DFT results

formula & symmetry & theory & remark & result & expt. \\
\hline
RbOs2O6 & Fd-3m & B3LYP & - & lattice constant a 10.187 Å & a = 10.114 Å (300 K, diffraction) \\
beta-ThSi$_{2}$ & - & r2SCAN & - & lattice constant a 4.113 Å; lattice constant c 4.182 Å & a = 4.136, c = 4.126 Å (AlB2 type, high-temperature phase) \\
AgLaSb$_{2}$ & P4/nmm, No. 129 & vdW-DF2 & - & lattice constant a 4.598 Å; lattice constant c 11.361 Å & a = 4.391, c = 10.848 Å (tetragonal ZrCuSi2-type, powder XRD) \\
Th3P4-type La$_{3}$S$_{4}$ & - & HSEsol & - & lattice constant a 8.629 Å & a = 8.724 Å (single crystal, 300 K) \\
bismuthinite (Bi$_{2}$S$_{3}$) & Pnma, No. 62 & RPBE & it relaxed far from the starting structure & lattice constant a 15.771 Å; lattice constant b 4.073 Å; lattice constant c 10.956 Å & a = 11.322 Å (powder X-ray diffraction, on the paper's own axes) \\
2H-SnS2 & P-3m1 & PBE & - & lattice constant a 3.702 Å; lattice constant c 6.976 Å & a = 3.649, c = 5.902 Å (single crystal, grown by chlorine vapor transport, 730-680 C, X-ray diffraction) \\
pyrite-type NiS$_{2}$ & - & vdW-DF3-opt2 & - & lattice constant a 5.591 Å & a = 5.68 Å (cubic) \\
NaSb & P2$_{1}$/c, No. 14 & r2SCAN & - & lattice constant a 6.796 Å; lattice constant b 6.340 Å; lattice constant c 12.493 Å; cell angle β 117.18 degrees & a = 6.8, b = 6.34, c = 12.48 Å (experimental cell quoted from Crystal Structures 1, on the paper's own axes) \\
Cu$_{3}$PS$_{4}$ & Pmn2$_{1}$, No. 31 & revPBE+D3 & - & lattice constant a 7.098 Å; lattice constant b 6.206 Å; lattice constant c 5.990 Å & a = 7.282, b = 6.339, c = 6.075 Å (diffraction, on the paper's own axes) \\
LaSbS$_{2}$Br$_{2}$ & P2$_{1}$/c, No. 14 & revPBE+D3 & - & lattice constant a 8.734 Å; lattice constant b 9.115 Å; lattice constant c 16.683 Å; cell angle β 104.87 degrees & - \\
Rb$_{2}$Zn$_{3}$Se$_{4}$O$_{12}$ & P2$_{1}$/c, No. 14 & r²SCAN0 & - & lattice constant a 14.031 Å; lattice constant b 7.056 Å; lattice constant c 14.881 Å; cell angle β 95.21 degrees & - \\
ZnEu$_{2}$BaO$_{5}$ & Pnma, No. 62 & PBEsol & - & lattice constant a 12.417 Å; lattice constant b 5.732 Å; lattice constant c 7.151 Å & a = 7.179, b = 12.536, c = 5.791 Å (orthorhombic green phase (BaY2CuO5 type), (Pbnm setting, x-ray powder Rietveld refinement, on the paper's own axes) \\
marcasite-type RuAs$_{2}$ & - & BEEF-vdW & - & lattice constant a 5.509 Å; lattice constant b 6.276 Å; lattice constant c 3.024 Å & a = 5.428, b = 6.183, c = 2.969 Å (diffraction, on the paper's own axes) \\
Ta$_{2}$Sn$_{2}$O$_{7}$ & Fd$\bar{3}$m, No. 227 & LDA & - & lattice constant a 10.512 Å & a = 10.47 Å (diffraction) \\
HoIr & Pm-3m & r²SCANh & - & lattice constant a 3.382 Å & a = 3.383 Å (CsCl type) \\
A15 SnV$_{3}$ & Pm$\bar{3}$n, No. 223 & vdW-DF2 & - & lattice constant a 5.053 Å & a = 4.96 Å (X-ray diffraction) \\
V$_{4}$KO$_{10}$ & Cmcm, No. 63 & RPBE & it relaxed far from the starting structure & lattice constant a 3.669 Å; lattice constant b 11.479 Å; lattice constant c 23.814 Å & a = 3.678, b = 11.612, c = 18.633 Å (diffraction, on the paper's own axes) \\
SnCoCu$_{2}$S$_{4}$ & I$\bar{4}$2m, No. 121 & LAK & - & lattice constant a 5.476 Å; lattice constant c 10.953 Å & a = 5.4, c = 10.796 Å (stannite, powder XRD) \\
AlPd$_{2}$ & Pnma, No. 62 & vdW-DF3-opt2 & - & lattice constant a 5.440 Å; lattice constant b 4.070 Å; lattice constant c 7.815 Å & - \\
perovskite ZnKF$_{3}$ & Pm$\bar{3}$m, No. 221 & rev-vdW-DF2 & - & lattice constant a 4.081 Å & a = 4.058 Å (cubic perovskite) \\
K2S & Fm-3m & r²SCANh & - & lattice constant a 7.406 Å & a = 7.39 Å (fluorite, X-ray diffraction) \\
parawollastonite-type CdSiO$_{3}$ & - & LAK & - & lattice constant a 7.022 Å; lattice constant b 7.313 Å; lattice constant c 15.226 Å; cell angle β 94.84 degrees & a = 6.946, b = 7.256, c = 15.07 Å (on the paper's own axes) \\
Sn$_{4}$As$_{3}$ & R$\bar{3}$m, No. 166 & optB88-vdW & - & lattice constant a 4.152 Å; lattice constant c 36.858 Å & a = 4.09, c = 36.06 Å (laitakarite type) \\
HgBa$_{2}$S$_{5}$ & Pnma, No. 62 & AM05 & - & lattice constant a 12.093 Å; lattice constant b 8.660 Å; lattice constant c 8.382 Å & a = 12.19, b = 8.677, c = 8.371 Å (293 K, diffraction, on the paper's own axes) \\